{"compound": "GaAl2As2P(11-20) surface", "space_group": "P3m1", "system": "7.9-Å-thick slab", "method": "r2SCAN meta-GGA", "calculated lowest direct band-gap energy E_dir [eV]": 1.758}
{"compound": "cubic SrTiO3", "space_group": "Pm-3m", "system": "neutral Ti vacancy, 35-atom cell, from the pure elements", "method": "PET-OMat-S (machine-learned potential)", "formation energy E_f [eV]": 14.57}
{"compound": "CuPt-ordered GaAlAs2", "method": "DFT-LDA", "lattice parameter a [Å]": 3.985, "length of lattice vector c [Å]": 19.51, "ρ_calc [g/cc]": 4.577, "average distance from each atom to its closest neighbor [Å]": 2.439, "shortest interatomic distance [Å]": 2.436}
{"compound": "rutile TiO2", "method": "DFT-LDA", "ΔE_f [eV/atom]": -3.43, "experimental value": "formation enthalpy -3.261 eV/atom (298 K, CODATA review of thermochemical data)"}
{"compound": "TiWAl6", "space_group": "P4/mmm", "system": "Hf_Ti center, sublattice concentration 1/4", "method": "r2SCAN meta-GGA", "electronic DOS in a window of about ±0.4 eV centered on the Fermi energy [states/eV per atom]": 0.291}
{"compound": "LuSc3Au4Sn4", "space_group": "P-43m", "method": "PET-OMAD-S (machine-learned potential)", "B_0 [GPa]": 93}
{"compound": "antifluorite K2PtCl6(110) surface", "system": "3.4-Å-thick slab", "method": "PBE0@PBE", "ionization energy [eV]": 8.33}
{"compound": "24H-CdI2", "space_group": "P3m1", "system": "sheet, 3 layers", "method": "PBE0@PBE", "EA [eV]": 3.32}
{"compound": "CoNiSi2", "space_group": "P21", "system": "(100) surface, 8.8 Å film", "method": "DFT-LDA", "remark": "doubtful: it includes the strain energy of another functional's geometry", "γ_surf [J m⁻²]": 2.42}
{"compound": "Li2AgAl", "space_group": "F-43m", "system": "(110) surface, 4.4 Å film", "method": "DFT (PBEsol)", "γ_surf [J m⁻²]": 0.88}
{"compound": "Bi3SbSe2Te4", "space_group": "Cm", "method": "PBE+D3(BJ)", "ΔE_f [eV/atom]": -0.24}
{"compound": "InGaBi2", "space_group": "P-4m2", "system": "Zn_Ga center, 12.5% Zn substitution", "method": "DFT-LDA", "electronic DOS in a window of about ±0.4 eV centered on the Fermi energy [states/eV per atom]": 0.394}
{"compound": "Cu2WS4", "space_group": "P-42m", "system": "sheet, 4 layers", "method": "PET-OMAD-S+D3(BJ) (machine-learned potential)", "cleavage energy E_cl [J m⁻²]": 0.60}
{"compound": "AlB2N3", "space_group": "Cmc21", "system": "neutral v_Al center, 48 atoms per supercell", "method": "DFT (PBE)", "average outward displacement of the defect's nearest neighbors [Å]": 0.057, "largest displacement magnitude among host-lattice atoms [Å]": 0.169}
{"compound": "Cd3SeS2", "space_group": "Imm2", "method": "Stillinger-Weber (force field)", "frequency of the highest optical mode at Γ in the computed cell [cm^-1]": 373.3, "mixing enthalpy with respect to F-43m CdSe and F-43m CdS [meV per atom]": 3.381}
{"compound": "InGaNAs", "space_group": "P3m1", "system": "+2.4% biaxial strain in the (0001) plane, indexed on the ordered cell", "method": "DFT (PBEsol)", "lattice parameter a [Å]": 3.692, "length of lattice vector c [Å]": 6.489}
{"compound": "Be5ZnO6", "space_group": "Cm", "system": "neutral v_O center (site 1 of 6), 36 atoms per supercell", "method": "DFT-LDA", "average outward displacement of the defect's nearest neighbors [Å]": -0.001, "largest displacement magnitude among host-lattice atoms [Å]": 0.041}
{"compound": "Ta2O5", "space_group": "Cmmm", "system": "(010) surface, 6.6 Å film", "method": "r2SCAN meta-GGA", "EA [eV]": 3.59, "experimental value": "Ta2O5 (phase not stated): electron affinity 3.3 eV"}
{"compound": "SnO2(0001) surface", "space_group": "P3221", "system": "8.3-Å-thick slab", "method": "PBE+D3", "EA [eV]": 5.63, "experimental value": "SnO2 (phase not stated): electron affinity 4.3 eV (conduction band minimum relative to vacuum)"}
{"compound": "PbHgSe2", "space_group": "R3m", "method": "DFT-LDA", "remark": "doubtful", "conduction-band effective mass [m_0]": 0.37}
{"compound": "Zr2SiGe3", "space_group": "Cm", "method": "r2SCAN meta-GGA", "electronic DOS in a window of about ±0.4 eV centered on the Fermi energy [states/eV per atom]": 0.242}
{"compound": "ZrO2(100) surface", "space_group": "Pca21", "system": "10.6-Å-thick slab", "method": "PBE0@PBE", "calculated lowest direct band-gap energy E_dir [eV]": 6.383, "experimental value": "bulk ZrO2 (monoclinic, P21/c): smallest direct gap 5.3 eV (electron energy loss spectroscopy)"}
{"compound": "Zr3WO8", "space_group": "P1", "method": "SevenNet-0 (machine-learned potential)", "Debye temperature from elastic constants [K]": 433.5}
{"compound": "corundum-type In2O3(0001) surface", "system": "7.4-Å-thick slab", "method": "PBE+D3(BJ)", "ionization energy [eV]": 6.43, "experimental value": "In2O3 (Ia-3): ionisation energy 8.15 eV"}